Calculated properties

GFN1-xTB (tight binding) predicts that zinc-blende GeSn has a Voigt–Reuss–Hill shear modulus of 22.33 GPa, a Young's modulus E in the Hill approximation of 60.11 GPa, a mixing energy relative to Ge and Sn in the Fd-3m structure of -189.8 meV per atom, a Voigt-Reuss-Hill Poisson ratio ν_VRH of 0.346, a polycrystalline P-wave velocity of 4.107 km s⁻¹ and a S-wave velocity of the polycrystalline material of 1.994 km s⁻¹. GGA-PBEsol predicts that ilmenite LiNbO3 has a density of 4.456 g cm⁻³, a mean NN distance of 1.936 Å, an a of 5.193 Å, a lattice constant c of 14.16 Å and an average distance from Li to its 6 nearest neighbors of 2.185 Å. Experimentally, it has a = 5.212, c = 14.356 Å (powder, Powder X-ray Rietveld refinement). Experimentally, LiNbO3 (trigonal, R3c) has a density of 4.64 g/cm³ (X-ray density). r2SCAN+D3(BJ) predicts that S7SeSn4 in P3m1, trigonal has a mean atomic volume of 23.5 Å³/atom. revPBE gives the Al3CuIr (11-20) surface in P3m1, trigonal (t_film = 8.4 Å) an electronic DOS in a window of about ±0.2 eV centered on the Fermi energy of 0.375 states/eV per atom. MACE-MPA-0 (machine-learned potential) predicts that the CdMgSSe (11-20) surface in P3m1, trigonal (t_film = 6.2 Å) has a surface energy per unit area of 0.37 J/m². GGA-PBEsol gives the GeSiSn2 (11-20) surface in P3m1, trigonal (4.3 Å film with H-terminated surfaces) a calculated electronic band gap of 2.15 eV. r²SCAN gives NNb3P3Ta in Pm, monoclinic a mean atomic volume of 14.7 Å³/atom. GGA-PBE gives Ni substituting for Pd (13-fold site) in IrCoPd2As2 in Pmn21 (25% Ni) an a of 3.766 Å, a lattice parameter b of 6.532 Å, a lattice constant c of 7.078 Å, an average nearest-neighbor distance at the 13-coordinate dopant site of 2.835 Å and a volume change per atom of -2.297 %. GGA-PBEsol predicts that the CoNiSi2 (001) surface in P21, monoclinic (t_film = 8.8 Å) has an E_vac − E_F of 4.77 eV. GGA-PBE gives a two-dimensional (2D) nanosheet of hexagonal GaS (3-layer slab) an ionisation energy of 5.80 eV. When GaS (P63/mmc) is measured, the ionisation energy is 6.5 eV. GGA-PBEsol gives O4TaY in I-4m2, tetragonal (remark: doubtful) an electron band mass of 0.49 m_e. PBE0@PBE gives a two-dimensional (2D) nanosheet of rhombohedral S2W (2-layer slab) (remark: doubtful) an electron affinity (EA) of 3.22 eV. GGA-PBE predicts that a neutral vacancy on the Pt sublattice in PtSi4 in P4/nbm, tetragonal (in the silicon-rich limit, using a cell of 40 atoms) (remark: doubtful) has an E_form of 3.13 eV. GGA-PBEsol gives Pb3SSe4Sn2 in Cm, monoclinic a mean atomic volume of 27.0 Å³/atom. HSE predicts that GeSi3 in P-4m2, tetragonal has a calculated largest gap near E_F of 0.979 eV and a calculated E_gap (HOMO-LUMO) of 0.979 eV. GGA-PBEsol predicts that Al5As3P2 in I-4m2, tetragonal has a low-frequency dielectric constant of 11.1.